First-principles data

- UPuNiPt (F-43m): r2SCAN heat of formation -0.5 eV atom⁻¹
- SiO2 (Cmcm, no. 63): HSE06 calculated Eg^dir 7.26 eV, calculated Eg (with SOC) 7.26 eV; vs measured: SiO2 (P42/mnm): optical gap 8.75 eV (single crystal, 290 K, optical absorption threshold); SiO2 (hexagonal, P3121): band gap 8.9 eV (direct)
- PdSr6Sb2 (P-62m, no. 189): r²SCAN+rVV10 plasma frequency ωp 1.25 eV, vF,rms 2.38 ×10⁵ m/s, ρλ 90.4 ×10⁻¹⁶ Ω m², lowest free-carrier plasma energy 0.44 eV, max. plasma freq. 2.08 eV, best-axis ρλ 34.4 ×10⁻¹⁶ Ω m²
- NaCuZnF6 (P-31c): r2SCAN magnitude of e²qQ/h at the Cu site 0.762 MHz, highest-frequency Cu NQR line 0.381 MHz, Vzz(Zn) 2.41 ×10²¹ V/m², η of the EFG at Zn 0.00, magnitude of e²qQ/h at the Zn site 7.12 MHz, highest-frequency Zn NQR line 2.14 MHz
- solid ethanol (C2H6O) (Pc, no. 7): r²SCAN+rVV10 average electron effective mass 2.70 m₀
- Al5Co6Ti (Cmmm, no. 65): r2SCAN N_3d(EF) of Ti in states/(eV·Ti atom) 0.29, N_3d(EF) of Co in states/(eV·Co atom) 0.28, N_3p(EF) of Al in states/(eV·Al atom) 0.12
- Ga5Mn2Nb (I4/mmm, no. 139): r2SCAN plasma frequency ωp 3.44 eV, vF,rms 4.00 ×10⁵ m/s, ρλ 17.9 ×10⁻¹⁶ Ω m², lowest free-carrier plasma energy 3.07 eV, max. plasma freq. 3.61 eV, best-axis ρλ 16.3 ×10⁻¹⁶ Ω m²
- Al3Co2Sr (Cmcm, no. 63): r2SCAN volume per atom 17 Å³/atom
- ScIr2Al (P4/mmm): r2SCAN interband ε2 averaged over 800–2500 nm 39
- Mn2Sr3O8 (R-3m, no. 166): r²SCAN+U mh* (ab plane) 6.2 m₀
- YbB2O4Cl (P-1, no. 2): r2SCAN avg. Bader charge (Yb) 2.22 e, avg. Bader charge (B) 2.43 e, avg. Bader charge (O) -1.60 e, avg. Bader charge (Cl) -0.70 e
- Mn3Mg2O8 (R-3m, no. 166): r²SCAN+U TC 36 K, magnetic transition temperature (MFA) 91 K, paramagnetic Curie temperature θp 91 K, bandwidth of spin-wave excitations 31 meV, spin-wave exchange stiffness D 7.9 meV Å², magnetic exchange stiffness (Aex) 0.22 pJ/m
- PrPS4 (I41/acd, no. 142): r2SCAN Vzz(P) -0.30 ×10²¹ V/m², η of the EFG at P 0.61
- Na6ZnF12 (R-3): r2SCAN saturation magnetisation μ_0M_s 0.19 T, spin polarization ratio at the Fermi level -100 %
- Ir2Rh7 (P-31m, no. 162): r2SCAN width of the hyperbolic frequency range 0.00 eV, interband ε2 averaged over 800–2500 nm 67
- Al3RuMg2 (P63/mmc, no. 194): r2SCAN N_4d(EF) of Ru in states/(eV·Ru atom) 1.09, N_3p(EF) of Al in states/(eV·Al atom) 0.56
- Al2IrSc8 (Immm, no. 71): r2SCAN saturation magnetisation μ_0M_s 0.17 T, spin polarization ratio at the Fermi level 32 %
- PaCe2Li3Se6 (C2/m, no. 12): r2SCAN density of states at the Fermi energy 0.45 per eV per atom
- Pd2NbMg (P4/mmm, no. 123): r2SCAN plasma frequency ωp 5.23 eV, vF,rms 5.96 ×10⁵ m/s, ρλ 11.5 ×10⁻¹⁶ Ω m², lowest free-carrier plasma energy 4.82 eV, max. plasma freq. 5.42 eV, best-axis ρλ 10.3 ×10⁻¹⁶ Ω m²
- Cr2BaAsO10 (P-1, no. 2): r2SCAN calculated band gap Eg 2.9 eV
- MnNi3Na6Sb2O12 (P2, no. 3): r²SCAN+U Mn atomic magnetic moment μ(Mn) 4.25 μ_B
- Zn2NiY (Cmcm, no. 63): r2SCAN heat of formation -0.4 eV atom⁻¹
- ScCoP (P21/m): r2SCAN calculated band gap Eg 0.0 eV
- Ba2NCl (R3m, no. 160): r²SCAN+rVV10 shifted to the HSE06 gap ordinary index no at 589 nm (E ⊥ c) 2.40, real part of the refractive index for E ∥ c at 589 nm 2.37